Calculated properties

The (114) surface of D022 VPd3 (space group I4/mmm) was studied in r2SCAN, where its workfunction equals 4.6 eV.
the (0001) CoFeMn surface (space group P-3m1) was studied in r2SCAN, where its workfunction equals 3.7 eV.
Within r2SCAN, the (211) AlMnTh surface (space group Imma) is found to have a workfunction of 3.5 eV.
the (110) TiCo2Si surface (space group Pnma) was studied in r2SCAN, where its workfunction equals 4.8 eV.
the (11-20) Tl2Pm3Ca3ON surface (space group R3m) was studied in r2SCAN+rVV10, where its workfunction equals 2.4 eV.
the (10-10) Fe7Nb3Zr2 surface (space group P-3m1) was studied in PBEsol, where its workfunction equals 4.0 eV.
Within r2SCAN, the (10-11) ZnOs3Zr2 surface (space group P63/mmc) is found to have a workfunction of 3.7 eV.
Within r2SCAN, the (11-23) surface of HfTi4Mn2 (space group R-3m) is found to have a workfunction of 3.7 eV.
As measured, BaFe2As2 (122-type iron arsenide, I4/mmm) has a work function of 1.8 eV ((001) face, photoemission spectroscopy). Within r2SCAN, the (103) surface of BaFe2As2 (space group I4/mmm) is found to have a workfunction of 3.5 eV.
the (111) CuIrNb surface (space group Pnma) was studied in r2SCAN, where its workfunction equals 4.1 eV.
Within r2SCAN, the (311) surface of Mn2TiSn (space group Fm-3m) is found to have a workfunction of 3.8 eV.
Within PBEsol, the (001) Co2KN2 surface (space group I4/mcm) (non-spin-polarized) is found to have a workfunction of 1.6 eV.
the (10-14) EuRbS2 surface (space group R-3m) was studied in r2SCAN, where its workfunction equals 4.5 eV.
Within r2SCAN, the (112) surface of orthorhombic MnCoSi (space group Pnma) is found to have a workfunction of 4.6 eV.
Within r2SCAN, the (010) AlFe3Mn surface (space group P21/c) is found to have a workfunction of 4.6 eV.
the (105) NiCrGdSmSi4 surface (space group Pmmn) was studied in r2SCAN, where its workfunction equals 4.0 eV.
the (011) RuTi2Sr2N5 surface (space group Immm) was studied in r2SCAN, where its workfunction equals 2.4 eV.
Within LDA, the (010) Bi3RhCo surface (space group Cmmm) is found to have a workfunction of 4.2 eV.
Within r2SCAN, the (112) SnInV4Nb2 surface (space group P4/mmm) is found to have a workfunction of 4.6 eV.
Within r2SCAN, the (001) Rh4Fe3 surface (space group C2/m) is found to have a workfunction of 4.2 eV.
Experimentally, VN (Fm-3m) has a work function of 3.56 eV. the (11-21) WC-type VN surface (space group P-6m2) was studied in r2SCAN, where its workfunction equals 3.3 eV.
Within r2SCAN, the (01-12) RuFe surface (space group R-3m) is found to have a workfunction of 4.9 eV.
Within r2SCAN, the (01-13) GaCu4Mn surface (space group P-3m1) is found to have a workfunction of 4.5 eV.
the (01-14) Re2Mo2ScC4 surface (space group P-3m1) was studied in r2SCAN, where its workfunction equals 4.1 eV.
the (31-1) Cr2Y2C3 surface (space group C2/m) was studied in r2SCAN, where its workfunction equals 3.2 eV.
Within r2SCAN, the (010) HgTa2Hf2Si surface (space group F222) is found to have a workfunction of 3.5 eV.
Within r2SCAN+rVV10, the (100) CoTe2 surface (space group Pbca) is found to have a workfunction of 4.6 eV.
The (001) surface of GdTi4Fe5 (space group P4/mmm) was studied in r2SCAN, where its workfunction equals 2.2 eV.
the (001) RuLa2N3 surface (space group Immm) was studied in r2SCAN, where its workfunction equals 2.5 eV.
Within r2SCAN, the (101) AgCs4Sb2Cl12 surface (space group P4/mmm) is found to have a workfunction of 5.4 eV.
The (102) surface of MnFeN2 (space group I-42d) was studied in r2SCAN, where its workfunction equals 4.5 eV.
Within r2SCAN, the (11-20) surface of Th2Mn3Al (space group R-3m) is found to have a workfunction of 3.6 eV.